DFT results

G0W0@r²SCAN (with r²SCAN's spin-orbit coupling added) run on CaLa2Te4 (I-42d) finished: calculated least direct gap by G0W0 with spin-orbit coupling = 1.97 eV, calculated excess of the least direct gap over the band gap by G0W0 with spin-orbit coupling = 0.00 eV
r2SCAN run on GdZnSn (P63/mmc) finished: shear modulus = 49 GPa, Young's modulus = 119 GPa
r2SCAN run on FeCo3Al2 (P4/mmm), (102) surface finished: surface energy = 2.6 J/m2
r2SCAN run on Mo3Si4 (I4/mmm) finished: formation energy = -0.4 eV/atom
r2SCAN run on In3AlN4(111) (Cm) (remark: may be polar) finished: surface energy = 1.7 J/m2
r2SCAN run on calcium magnesium dioxide (Pmmn) finished: density = 3.46 g/cm³, energy above competing phases = 95 meV/atom, cohesive energy = 5.37 eV/atom
r2SCAN run on SrH(OH) (P4/nmm) finished: density = 3.83 g/cm³, energy above competing phases = 0 meV/atom, cohesive energy = 3.81 eV/atom
derived from r²SCAN and from the RPA on the volume (on r²SCAN's orbitals) run on half-Heusler LiZnAs (F-43m) finished: shrinkage by the RPA = -1.3 %
diffusion Monte Carlo on cohesion (with LDA's fixed nodes, against r²SCAN+rVV10) run on calcium ferrite-type CaAl2O4 finished: correction by diffusion Monte Carlo to the cohesive energy = -0.21 eV per atom
r²SCAN+rVV10 run on downeyite (selenium(IV) oxide) finished: bulk modulus = 32 GPa
HSE06 run on Mg3ZnS4 (Pmn21) finished: calculated band gap = 4.3 eV
r2SCAN run on NaAl(PO4)F (C2/c) finished: volume = 10 Å³/atom; vs experiment: volume 10.22 Å³/atom (diffraction)